GeOSe [P213] (on the lattice of ZrOSe) was studied in SevenNet-l3i5 (machine-learned potential), where its lowest optical phonon at the zone centre (negative if imaginary) equals -187.7 cm⁻¹.
Within DFT (PBEsol), Hf3SnO8 [P-4m2] is found to have a lowest optical phonon at the zone centre (negative if imaginary) of -51.11 cm⁻¹, a mean electronic relative permittivity of 5.168, a long-wavelength refractive index (mean over directions) of 2.273 and a birefringence (extraordinary less ordinary index) of -0.089.
tetragonal Li2ZnSnS4 [I-4, #82] was studied in MACE-MPA-0 (machine-learned potential), where its lowest optical phonon at the zone centre (negative if imaginary) equals 99.75 cm⁻¹.
Within DFT (PBEsol), orthorhombic BaPbZr2O6 [Amm2, #38] is found to have a lowest optical phonon at the zone centre (negative if imaginary) of -39.89 cm⁻¹.
beta-Sn3N4 was studied in PET-OMat-S (machine-learned potential), where its lowest optical phonon at the zone centre (negative if imaginary) equals -148.2 cm⁻¹.
cubic ordered BaZr0.5Ti0.5O3 [Fm-3m, #225] (+1.6% biaxial strain in (110), no Poisson relaxation) was studied in DFT (PBEsol) (remark: doubtful), where its lowest optical phonon at the zone centre (negative if imaginary) equals -45.14 cm⁻¹.
rhombohedral NaBiTi2O6 [R3, #146] ([0001] axis strained uniaxially by -0.8%) was studied in DFT (PBEsol), where its lowest optical phonon at the zone centre (negative if imaginary) equals 100.9 cm⁻¹, its mean electronic relative permittivity equals 6.740, its long-wavelength refractive index (mean over directions) equals 2.596 and its birefringence (extraordinary less ordinary index) equals -0.210. In the lab, Na0.5Bi0.5TiO3 (alloy, R3c) shows a refractive index of 2.346 (film, at 2066 nm, ellipsometry).
rhombohedral CdCl2 [R-3m, #166] (+1% (0001) biaxial strain) was studied in PBE+D3(BJ), where its lowest optical phonon at the zone centre (negative if imaginary) equals 124.8 cm⁻¹, its mean electronic relative permittivity equals 3.456, its long-wavelength refractive index (mean over directions) equals 1.859 and its birefringence (extraordinary less ordinary index) equals -0.183. Experimentally, unstrained CdCl2 (R-3m) has a refractive index of 1.714 (at 589 nm, least principal value).
Mn3Fe5 [Cmm2] was studied in PET-OMat-S (machine-learned potential), where its lowest optical phonon at the zone centre (negative if imaginary) equals 39.74 cm⁻¹.
CuScSn2O6 [R3] was studied in MACE-MPA-0 (machine-learned potential), where its lowest optical phonon at the zone centre (negative if imaginary) equals 84.76 cm⁻¹.
cadmoselite (CdSe) (-0.8% (11-20) biaxial strain) was studied in PBE+D3(BJ), where its lowest optical phonon at the zone centre (negative if imaginary) equals 25.89 cm⁻¹.
Within SevenNet-0 (machine-learned potential), orthorhombic PbTiO2Se [Pmm2, #25] is found to have a lowest optical phonon at the zone centre (negative if imaginary) of -86.16 cm⁻¹.
W4S3Te5 [P3m1] was studied in rVV10, where its lowest optical phonon at the zone centre (negative if imaginary) equals 14.75 cm⁻¹.
diaspore (HAlO2) [Pnma] was studied in PBE+D3(BJ), where its lowest optical phonon at the zone centre (negative if imaginary) equals 168.2 cm⁻¹, its mean electronic relative permittivity equals 3.087 and its long-wavelength refractive index (mean over directions) equals 1.757. Experimentally, HAlO2 (Pnma) has a refractive index of 1.75 (diaspore, at 589 nm).
rhombohedral BaAl2SnO6 [R32, #155] was studied in SevenNet-l3i5+D3(BJ) (machine-learned potential), where its lowest optical phonon at the zone centre (negative if imaginary) equals -223.5 cm⁻¹.
tetragonal ZrO2 [P42/nmc, #137] (at 5 gigapascals) was studied in DFT (PBE), where its lowest optical phonon at the zone centre (negative if imaginary) equals 121.0 cm⁻¹.
orthorhombic Mg3PAs [Cmme, #67] was studied in PET-MAD-S 1.6 (machine-learned potential), where its lowest optical phonon at the zone centre (negative if imaginary) equals -28.59 cm⁻¹.
Within MACE-MPA-0 (machine-learned potential), K2NbCl3Br3 [R3m] is found to have a lowest optical phonon at the zone centre (negative if imaginary) of -27.97 cm⁻¹.
Within DFT (PBE), YTaO4 [P-4m2] is found to have a lowest optical phonon at the zone centre (negative if imaginary) of -178.1 cm⁻¹.
Within PET-MAD-S 1.6 (machine-learned potential), monoclinic Y3Sc2GaN6 [Cm, #8] is found to have a lowest optical phonon at the zone centre (negative if imaginary) of 72.09 cm⁻¹.
monoclinic ordered SnGe1.5Si0.5N4 [C2, #5] was studied in MACE-MPA-0+D3(BJ) (machine-learned potential), where its lowest optical phonon at the zone centre (negative if imaginary) equals 99.17 cm⁻¹.
orthorhombic Ga3NPAs [Imm2, #44] was studied in PBEsol+D3(BJ), where its lowest optical phonon at the zone centre (negative if imaginary) equals 68.03 cm⁻¹.
Within rev-vdW-DF2, rhombohedral NaSbS2 [R-3m, #166] is found to have a lowest optical phonon at the zone centre (negative if imaginary) of 71.00 cm⁻¹.
Within MACE-MPA-0 (machine-learned potential), orthorhombic HfGeO4 [Cmmm, #65] is found to have a lowest optical phonon at the zone centre (negative if imaginary) of 134.3 cm⁻¹.
Within DFT (r2SCAN), hexagonal HfN [P63/mmc, #194] ([0001] axis strained uniaxially by +3.6%) is found to have a lowest optical phonon at the zone centre (negative if imaginary) of 117.0 cm⁻¹.
Within PBE+D3(BJ), BiAsSeTe2 [R3m] is found to have a lowest optical phonon at the zone centre (negative if imaginary) of 47.13 cm⁻¹.
tetragonal Ba4Zr3SnO12 [P4/mmm, #123] (+2% biaxial strain in (001), no Poisson relaxation) was studied in DFT (r2SCAN), where its lowest optical phonon at the zone centre (negative if imaginary) equals 56.14 cm⁻¹.
Within PET-MAD-S 1.6 (machine-learned potential), WMo2 [P-3m1] (+1% biaxial strain in the (0001) plane, other dimensions held) is found to have a lowest optical phonon at the zone centre (negative if imaginary) of 158.5 cm⁻¹.
Within PET-OMat-S (machine-learned potential), monoclinic Fe3CoB4 [Pm, #6] is found to have a lowest optical phonon at the zone centre (negative if imaginary) of 196.0 cm⁻¹.
Within SevenNet-l3i5 (machine-learned potential), tetragonal La2ScFeO6 [P4/mmm, #123] is found to have a lowest optical phonon at the zone centre (negative if imaginary) of -120.0 cm⁻¹.
Within CHGNet 0.3.0 (machine-learned potential), monoclinic WTi3O8 [C2/m, #12] is found to have a lowest optical phonon at the zone centre (negative if imaginary) of -115.2 cm⁻¹.
Within DFT (PBEsol), rhombohedral MgSiN2 [R3m, #160] is found to have a lowest optical phonon at the zone centre (negative if imaginary) of 198.0 cm⁻¹, a mean electronic relative permittivity of 4.830 and a long-wavelength refractive index (mean over directions) of 2.198.